Computed values

* monoclinic ordered Hf0.5Zr0.5SeTe [P2/m]: DFT-LDA (remark: doubtful: it includes the strain energy of another functional's geometry) E_f -1.09 eV atom⁻¹
* monoclinic ordered Sr0.5Ca0.5Zn2P2 [C2/m], (0 1 0) slab, film 4.0 angstroms in thickness: r2SCAN meta-GGA calculated E_g (direct) 1.967 eV
* IrNiGe2 [Pmn21], (100) surface, 5.4 Å film: DFT (PBE) workfunction 4.65 eV
* orthorhombic CoWP [Pnma], (0 0 1) slab, film 10.0 angstroms in thickness: DFT-LDA electronic density of states near the Fermi level (within about 0.2 eV) 0.630 states/eV per atom
* chalcopyrite copper gallium diselenide, (1 1 0) slab, film 9.9 angstroms in thickness: DFT (PBEsol) EA 4.17 eV; vs experiment: CuGaSe2 (I-42d): electron affinity = 4 eV
* SrBi3 [Pm-3m], (111) surface, 14.4 Å film: DFT (PBEsol) workfunction 3.70 eV
* trigonal Co2NiSi6 [P-3m1], aluminum substituting for cobalt (AlCo), with 25% aluminum: DFT (PBEsol) unit-cell edge length a 3.753 angstrom, unit cell dimension c 9.890 angstrom, avg. dopant–NN distance (8 neighbors) 2.643 angstrom, change in cell volume per atom 6.440 %
* ZrCuSiAs [P4/nmm], (100) surface, 5.5 Å film: r2SCAN meta-GGA surface formation energy 1.86 J m⁻²
* trigonal Sn3Ge5CSi3 [P3m1], aluminum substituting for germanium (AlGe) (site 5 of 5), with 6.67% aluminum: r2SCAN+rVV10 electronic density of states near the Fermi level (within about 0.4 eV) 0.092 states/eV per atom
* SnGe3 [P3m1], P substituting for Sn, 11.1% P: vdW-DF-cx electronic density of states near the Fermi level (within about 0.4 eV) 0.141 states/eV per atom
* AgAl3 [R-3m], (010) surface, 5.8 Å film: PET-OMat-S (machine-learned potential) surface formation energy 0.83 J m⁻²
* NbVO4 [I41md], (110) surface, 4.7 Å film: DFT (PBEsol) average nearest-neighbor distance 1.851 angstrom, extent of the slab's atomic coordinates along the surface normal 4.450 angstrom, separation of the closest pair of atoms 1.833 angstrom
* MgZn3O4 [P3m1]: DFT-LDA calculated E_g 1.07 eV; vs experiment: MgZn3O4 (alloy, P63mc): band gap = 3.83 eV (film, optical absorption)
* hexagonal cadmium sulfide, (10-10) slab, film 18.2 angstroms in thickness: PET-OMat-S (machine-learned potential) surface formation energy 0.32 J m⁻²
* monoclinic ordered CdAs1.5P0.5 [C2]: r2SCAN meta-GGA highest Γ-point phonon frequency of the simulation cell 363.6 cm⁻¹, excess enthalpy over a mechanical mixture of I4122 CdAs2 and I4122 CdP2 11.75 meV atom⁻¹
* orthorhombic iridium monosilicide, (1 0 0) slab, film 11.1 angstroms in thickness: r2SCAN meta-GGA workfunction 5.04 eV; vs experiment: IrSi (Pnma): work function = 5.08 eV (photoemission in UHV)
* Heusler MnNi2Sb [Fm-3m], (110) surface, 6.3 Å film: r2SCAN+rVV10 workfunction 4.60 eV
* wurtzite MgO [P63mc], (10-10) surface, 11.5 Å film: HSE06@PBE calculated E_g (direct) 4.523 eV; vs experiment: bulk MgO (Fm-3m): band gap = 7.8 eV
* monoclinic ordered Cd0.75Hg0.25S0.25Te0.5Se0.25 [Cm]: r2SCAN meta-GGA v_t (polycrystal) 1.530 km/s, Debye characteristic temperature from elastic data 163.1 K
* In2SSe2 [Cm]: PBE+D3(BJ) V/N 25.0 Å3/atom
* cubic rubidium fluoride [Fm-3m]: DFT-LDA E_f -2.85 eV atom⁻¹; vs experiment: formation enthalpy = -557.7 kJ/mol (298 K)
* trigonal In3NP2 [P3m1], (11-20) slab, film 3.9 angstroms in thickness: DFT-LDA ionisation energy 5.64 eV
* cubic ordered Ba0.75Sr0.25 [Fm-3m]: DFT (PBEsol) V/N 56.3 Å3/atom
* cubic perovskite cesium calcium chloride, cadmium substituting for calcium (CdCa), on 1 of 7 sublattice sites: PBE+D3(BJ) substitution energy 4.34 eV
* orthorhombic NiNb2S5 [Cmcm], 2D form, 1L: DFT (PBEsol) (remark: doubtful: it includes the strain energy of another functional's geometry) E_f -1.03 eV atom⁻¹
* hexagonal Ni2SbTe2 [P63/mmc], 2D form, 1L: r2SCAN+rVV10 (remark: doubtful: it includes the strain energy of another functional's geometry) E_f -0.21 eV atom⁻¹
* LiC6 [Cmmm], N substituting for C, 1 in 24: PBE+D3 (remark: doubtful: it includes the strain energy of another functional's geometry) substitution energy 1.34 eV
* trigonal ordered Mg0.5Zn0.5O [P3m1], (11-20) slab, film 4.9 angstroms in thickness: PBE0@PBE calculated E_g (direct) 4.643 eV; vs experiment: Mg0.5Zn0.5O (alloy, P63mc): band gap = 4.5 eV (film)
* beta-indium monoselenide, 2D form, 1L: PBE+D3(BJ) lowest zone-centre optic mode frequency (negative when imaginary) 35.82 cm⁻¹
* rhombohedral ordered Ga0.5Al0.5P0.75As0.25 [R3m], (11-20) slab, film 5.9 angstroms in thickness: DFT (PBE) surface formation energy 0.81 J m⁻²
* Sn2CdZnO4 [P4/mmm]: MACE-MPA-0 (machine-learned potential) V/N 14.7 Å3/atom
* trigonal TiSSe [P3m1], 2D form, 1L: DFT-LDA (remark: doubtful) workfunction 5.67 eV